{"compound": "Cd3Zn3S2Se4", "space_group": "P3m1", "system": "+0.8% uniaxial strain along [1-100]", "method": "r2SCAN+D3(BJ)-ATM", "calculated E_gap [eV]": 1.29}
{"compound": "TiPdAl", "space_group": "P6₃/mmc, No. 194", "method": "MACE-MPA-0 (machine-learned potential)", "remark": "without LO-TO splitting", "highest Γ-point phonon frequency [cm⁻¹]": 297}
{"compound": "TaW₂VP₄", "space_group": "C2, No. 5", "method": "SevenNet-0 (machine-learned potential)", "remark": "without LO-TO splitting", "highest Γ-point phonon frequency [cm⁻¹]": 339}
{"compound": "HfOSe", "space_group": "P4/nmm, No. 129", "method": "HSE", "calculated minimum direct energy gap [eV]": 1.750}
{"compound": "ordered In₀.₂₅Al₀.₇₅As", "space_group": "I-42m, No. 121", "method": "r²SCAN", "remark": "doubtful: two programs disagree under PBEsol", "average volume per atom [Å³ per atom]": 24.1}
{"compound": "SrIn₂I₄", "space_group": "C2/m, No. 12", "system": "1 GPa", "method": "r²SCAN", "wavenumber of the lowest-lying optical phonon at the Brillouin zone centre (negative if imaginary) [cm⁻¹]": 27.09, "mean clamped-ion dielectric constant": 5.130, "long-wavelength refractive index n∞ averaged over polarisation directions": 2.265}
{"compound": "γ-TaNO", "system": "-2.4% biaxial strain parallel to (001)", "method": "r2SCAN+D3(BJ)", "wavenumber of the lowest-lying optical phonon at the Brillouin zone centre (negative if imaginary) [cm⁻¹]": 83.97, "mean clamped-ion dielectric constant": 6.637, "long-wavelength refractive index n∞ averaged over polarisation directions": 2.576}
{"compound": "AgMgZn4", "space_group": "P-6", "method": "HSE", "compression modulus [GPa]": 62}
{"compound": "NaLuO₂", "space_group": "P6₃/mmc, No. 194", "system": "under uniaxial strain of +1% in the [1-100] direction", "method": "GGA-PBEsol", "remark": "without LO-TO splitting", "highest Γ-point phonon frequency [cm⁻¹]": 501}
{"compound": "strontium orthotitanate", "space_group": "Pbam, No. 55", "method": "LDA", "electron effective mass m* [mₑ]": 1.54}
{"compound": "MgIn₂SnAs₄", "space_group": "I-42m, No. 121", "method": "HSE", "remark": "without LO-TO splitting", "highest Γ-point phonon frequency [cm⁻¹]": 289}
{"compound": "CuAgB₂S₄", "space_group": "I-4, No. 82", "system": "+2.4% biaxial strain parallel to (100)", "method": "r²SCAN", "calculated minimum direct energy gap [eV]": 2.341}
{"compound": "Cd6S5Se", "space_group": "P31m", "method": "r²SCAN", "orientationally averaged effective hole mass (harmonic average) [mₑ]": 0.396}
{"compound": "MgLuAlO₄", "space_group": "Imma, No. 74", "system": "under uniaxial strain of +2% in the [010] direction", "method": "GGA-PBEsol", "wavenumber of the lowest-lying optical phonon at the Brillouin zone centre (negative if imaginary) [cm⁻¹]": 69.41, "mean clamped-ion dielectric constant": 3.639, "long-wavelength refractive index n∞ averaged over polarisation directions": 1.908}
{"compound": "Y4N2BrCl5", "space_group": "Cm", "method": "r²SCAN", "orientationally averaged effective hole mass (harmonic average) [mₑ]": 2.610, "max. Γ phonon freq. (computed cell) [cm⁻¹]": 603.5, "excess enthalpy over a mechanical mixture of C2/m Y₂NCl₃ and C2/m Y₂NBr₃ [meV/atom]": -2.467}
{"compound": "CoMg", "space_group": "Pm-3m", "method": "r²SCAN", "net magnetic moment μ [μ_B/atom]": 0.58}
{"compound": "HfNb3S8", "space_group": "C2/m", "method": "r2SCAN+D3(BJ)", "E_f [eV/atom]": -1.38}
{"compound": "NaAgF₂", "space_group": "R-3m, No. 166", "method": "GGA-PBEsol", "calculated minimum direct energy gap [eV]": 3.128}
{"compound": "SrCu", "space_group": "R-3m, No. 166", "method": "rSCAN", "average volume per atom [Å³ per atom]": 31.5}
{"compound": "gallium niobate", "space_group": "Cmcm, No. 63", "method": "TASK", "remark": "doubtful", "electron effective mass m* [mₑ]": 3.06}
{"compound": "Li2SrGeS4", "space_group": "I-42m", "lab value": "volume 20.73 Å³/atom (293 K, diffraction)", "method": "OFR2", "average volume per atom [Å³ per atom]": 20.4}
{"compound": "TiV₂Au", "space_group": "F-43m, No. 216", "system": "in the TiV₂Ir lattice", "method": "vdW-DF-cx", "calculated E_gap [eV]": 0.00}
{"compound": "PbGe7", "space_group": "R3", "method": "WC", "N(E) within ~0.2 eV of EF [states/eV per atom]": 0.281}
{"compound": "TaZrWMo", "space_group": "F-43m", "method": "r²SCAN", "remark": "without LO-TO splitting", "highest Γ-point phonon frequency [cm⁻¹]": 221}